DFT results

DFT (PBEsol) gives Ru2Co3Rh (Pmm2) a ΔH_f of 0.1 eV/atom.

PET-OMat-S (machine-learned potential) gives Y4InS3 (I4/mmm) an elastic stiffness constant C44 of 27.94 GPa, a Poisson's ratio (Voigt–Reuss–Hill average) of 0.258, a longitudinal sound velocity v_l (polycrystalline) of 5.058 km s⁻¹, a polycrystalline transverse sound velocity of 2.887 km s⁻¹ and a θ_D from the mean sound velocity of 333.3 K.

DFT (PBEsol) gives CaIn2Te4 (I422) a CBM effective mass of 0.19 m₀.

r²SCAN+rVV10 gives In4B3P7 (Imm2) (remark: doubtful) a CBM effective mass of 0.33 m₀.

HSE06 hybrid DFT predicts that LaSeCl (Pnma) has a calculated energy band gap of 2.1 eV.

HSE06 hybrid DFT predicts that MnCo2B4 (Immm) (moments aligned in the same direction) has a calculated energy band gap of 0.0 eV.

When unstrained WSe2 (2H, P63/mmc) is measured, the smallest direct gap is 1.78 eV (single crystal, 117 K, A exciton series limit, n = 2 to 5, thickness above 200 nm, exciton absorption series). HSE06 hybrid DFT predicts that WSe2 (P-6m2) (+3.6% shear, axes [11-20] and [1-100]) has a calculated smallest direct gap of 1.971 eV.

HSE06+D3 gives C6H6N4O2 (P-1) (+3% biaxial strain in the (001) plane) a calculated energy band gap of 4.0 eV.

As measured, C6H6N2O5 (P21/c) at ambient pressure has a volume of 10.14 Å³/atom (150 K, diffraction). HSE06+D3 predicts that C6H6N2O5 (P2_1/c) (at p = 1 GPa) has a volume per atom of 9 Å3/atom.

HSE06 hybrid DFT predicts that Y6MoO12 (R-3) has a calculated energy band gap of 3.8 eV.

HSE06 hybrid DFT predicts that Ni5CoPd3Pt (Pmm2) (remark: doubtful: the cell isn't fully relaxed) has a volume per atom of 13 Å3/atom.

MACE-MPA-0 (machine-learned potential) predicts that WMn4Al (F-43m) has a VRH shear modulus G of 81.79 GPa, an E_Hill of 218.6 GPa, an elastic stiffness constant C11 of 316.8 GPa, an elastic stiffness constant C12 of 175.8 GPa, an elastic stiffness constant C44 of 90.31 GPa and a Poisson's ratio (Voigt–Reuss–Hill average) of 0.336.

WC predicts that Ga5N2P2As (Imm2) (-2% uniaxial strain along [010]) has a calculated smallest direct gap of 0.295 eV.

r2SCAN meta-GGA predicts that Lu3ScSb4 (Pm-3m) (+3% uniaxial strain along [111]) has a uniaxial stress (+ tensile, − compressive) of 2.086 GPa.

HSE06 hybrid DFT predicts that Ga2S2Te (I41md) has an a of 7.149 Å, a length of lattice vector c of 10.27 Å, a D_calc of 4.192 g/cm^3, an average distance from each atom to its closest neighbor of 2.351 Å, a shortest Ga nearest-neighbour distance of 2.298 Å and a longest Ga–neighbour distance in the first coordination sphere of 2.560 Å.

GW (G0W0 from r²SCAN) predicts that Ge2S3H2 (R-3) (-1.5% biaxial strain in the (0001) plane) has a calculated energy band gap of 4.5 eV.